First-principles data

CdCu2O3 [#59] | SevenNet-0 (machine-learned potential) | volume 12.6 Å³ per atom
Au2Ge4HfZr [#99], neutral Au_Hf center, 32-atom simulation cell, with respect to the elemental phases | DFT-r2SCAN | formation energy 3.21 eV
Al3Zr5(101) slab [#140], thickness t = 7.2 Å | DFT-r2SCAN | surface energy 1.79 J/m²
EuPPd(11-20) slab [#194], thickness t = 4.1 Å | DFT-HSE06 | work function 3.61 eV
hcp Ni [P63/mmc] | DFT (LDA) | density of states within about 0.4 eV of the Fermi level 1.688 states/eV per atom | spin polarisation near the Fermi level -64.19 % | largest spin moment on one atom 0.589 μB; vs experimental value: Ni (Fm-3m): ordered moment = 0.6 μB (for Ni, reduced to saturation at 0 K)
Br4HK5(110) slab [#139], thickness t = 13.0 Å | DFT-PBEsol | surface energy 0.10 J/m²
BaRh2GaAs [I4mm], Pb substituting for As, 1 in 5 | optPBE-vdW | density of states within about 0.4 eV of the Fermi level 0.364 states/eV per atom
Co2Si3V [#160] | PET-OMat-S (machine-learned potential) | formation energy -0.46 eV per atom
D88 Si3Ti5, Fe_Si center, 1 out of 12 | DFT-PBEsol | substitution energy 2.27 eV
Ga8S4Se3Te [#1], Br_Se center (site 2 of 3), 1 out of 6 | HSE06+D3(BJ) (remark: doubtful: it includes the strain energy of another functional's geometry) | substitution energy 1.16 eV
Ba2N2At [C2/c], (010) surface, 8.8 Å film | r2SCAN+SOC (remark: doubtful: it includes the strain energy of another functional's geometry) | surface energy 0.41 J/m²
F6HHgLi2 [#12], neutral Va_F center (next to 1 Hg and 2 Li), 30-atom simulation cell, with respect to the elemental phases | DFT-r2SCAN | formation energy 1.09 eV
La2O6PtZn(010) slab [#14], thickness t = 5.7 Å | DFT-r2SCAN | surface energy 1.50 J/m²
Cd7S8Zn [#44], neutral Va_S center (next to 5 Cd and 1 Zn), 32-atom simulation cell, with respect to the elemental phases | r2SCAN+D4 (remark: doubtful: it includes the strain energy of another functional's geometry) | formation energy 2.54 eV
Co5Ga4Mn(110) slab [#123], thickness t = 6.0 Å | DFT-r2SCAN (remark: doubtful: the cell isn't fully relaxed) | work function 4.82 eV
GaNTi2 MAX phase, In_Ti center, 1 out of 16 | N12 (remark: doubtful: it includes the strain energy of another functional's geometry) | substitution energy 3.87 eV
CeNaSe2 [#166], neutral Va_Ce center, supercell of 28 atoms | DFT-PBEsol | net spin moment of the cell 3 μB | largest spin moment on one atom 0.533 μB
AgCa5Pd4(101) slab [#123], thickness t = 6.9 Å | r2SCAN+SOC (remark: doubtful: it includes the strain energy of another functional's geometry) | surface energy 1.11 J/m²
Ca4Ga2N(101) slab [#141], thickness t = 9.3 Å | DFT-r2SCAN | work function 2.30 eV
Au2Rb2SeTe [#38] | DFT-PBEsol (remark: without LO-TO splitting) | highest zone-center phonon 225 cm⁻¹
reidite (O4SiZr) [#88], As_O center, 1 out of 16 | r2SCAN+D3(BJ)-ATM | calculated gap between filled and empty levels 0.964 eV
AgAu12Zn3 [#123], neutral Va_Au center (site 3 of 5), supercell of 32 atoms | DFT-HSE06 | density of states within about 0.4 eV of the Fermi level 0.237 states/eV per atom
Fe5Co3B8 [Pm], neutral Co vacancy (site 2 of 3), 32-atom cell | r2SCAN+rVV10 | density of states within about 0.4 eV of the Fermi level 0.500 states/eV per atom | spin polarisation near the Fermi level -24.35 % | net spin moment of the cell 16.3 μB | largest spin moment on one atom 2.073 μB
CGaTi2 MAX phase | DFT-HSE06 | density of states within about 0.4 eV of the Fermi level 0.270 states/eV per atom